DFT-PBEsol predicts that SnPtSSe3 in P3m1 has a density of states within about 0.2 eV of the Fermi level of 0.152 states/eV per atom.
DFT-PBEsol predicts that alpha-quartz germanium oxide has a static dielectric constant of 6. Measurements on GeO2 (P42/mnm) find a static permittivity of 14.5 (single crystal, in the basal plane, infrared reflectance).
SCAN predicts that ZnBaAsF in P4/nmm, #129 has a calculated smallest direct gap of 0.484 eV.
HSE06@PBE predicts that HfGeSiS$_{6}$ in P2, #3 has a calculated band gap of 2.4 eV.
DFT-PBE gives PtNiSi2 in Pmn21 (-1.2% biaxial strain in the (010) plane) a longest distance from Ni to its first shell of neighbours of 2.847 Å and a strain normal to the (010) plane of 1.164 %.
PET-MAD-S 1.6 (machine-learned potential) predicts that normal spinel magnesium indium oxide (under 1.5 GPa) has a volume of 13 Å³/atom.
HSE06@PBE gives Li3PS2Se2 in Fmm2 (-4.5% uniaxial strain along [001], other dimensions held) a calculated band gap of 2.6 eV.
PBE+rVV10L predicts that HgHF in F$\bar{4}$3m, #216 has a calculated smallest direct gap of 1.291 eV.
DFT-PBE gives Al$_{4}$P$_{2}$NSb in Pmm2, #25 a calculated band gap of 0.0 eV.
DFT-PBEsol predicts that GaAl2AsSb2 in Imm2 (at 3 GPa) has a longest distance from Sb to its first shell of neighbours of 2.630 Å and a change in volume of -4.566 %.
MACE-MPA-0+D3(BJ) (machine-learned potential) predicts that β-YDS in C2/m, #12 (+1.6% (100) biaxial strain) has a volume of 13 Å³/atom. When unstrained Y2Si2O7 (C2/m) is measured, the volume is 12.92 Å³/atom (280 K, diffraction).
HSEsol gives manganese aluminum oxide spinel a calculated band gap of 4.5 eV.
PET-OMat-S (machine-learned potential) predicts that AlB2-type VB2 in P6/mmm (at 16 GPa) has a volume of 7 Å³/atom. In the lab, VB2 (P6/mmm) at ambient pressure shows a volume of 7.93 Å³/atom (295 K, diffraction).
PBE+D3(BJ) predicts that MoWSSe$_{3}$ in P3m1, #156 (+1% (0001) biaxial strain) has a lattice constant a of 3.278 Å, a lattice constant c of 12.55 Å, a density of 7.802 g/cm³, a mean distance to the nearest neighbour of 2.496 Å, a shortest distance from Se to its first shell of neighbours of 2.526 Å and a longest distance from Se to its first shell of neighbours of 2.543 Å.
PET-OMat-S (machine-learned potential) gives Ni2Zn2SbAs in P4mm a lowest optical phonon at the zone centre (negative if imaginary) of 83.70 cm⁻¹.
vdW-DF-C09 gives ScInAg$_{2}$F$_{6}$ in Fm$\bar{3}$m, #225 a calculated band gap of 0.4 eV.
DFT (r2SCAN) gives Sn$_{4}$S$_{2}$SeTe in Pmmm, #47 (using the Pb$_{4}$S$_{2}$SeTe cell parameters) a mean distance to the nearest neighbour of 3.055 Å and a mean distance from the Sn site to its 6 nearest neighbours of 3.093 Å.
DFT-PBEsol gives Co$_{3}$Ru$_{2}$W in P3m1, #156 a volume of 12 Å³/atom.
optB86b-vdW predicts that RhRu$_{11}$ in Amm2, #38 (+2.4% (010) biaxial strain) has a calculated band gap of 0.0 eV.
PET-OMAD-S (machine-learned potential) predicts that a nanosheet of Al$_{2}$SeS has a formation energy of -0.7 eV/atom.
DFT-PBE gives WC-type molybdenum monocarbide a formation energy of -0.2 eV/atom. In experiments on it, the formation enthalpy is -8.4 kJ/mol (simple hexagonal, 298 K).
PET-MAD-S 1.6 (machine-learned potential) gives NaAgBr2 in P3m1 a formation energy of -1.2 eV/atom.
EAM (force field) gives hcp Co in P63/mmc a shear modulus (Hill average) of 66.67 GPa, a Young's modulus (Hill average) of 179.0 GPa, an elastic constant C11 of 264.9 GPa, an elastic constant C12 of 158.8 GPa, an elastic constant C13 of 124.0 GPa and an elastic constant C33 of 362.2 GPa. Experiment gives it a shear modulus of 78.5 GPa (298 K), a Young's modulus of 210 GPa (in tension), a C11 of 307 GPa (hcp), a C12 of 165 GPa (single crystal, 298 K), a C13 of 102.7 GPa and a C33 of 358.1 GPa (hcp).
DFT-PBEsol gives Al$_{3}$P$_{2}$As in P3m1, #156 a hole mass (harmonic mean over directions) of 0.297 m_e.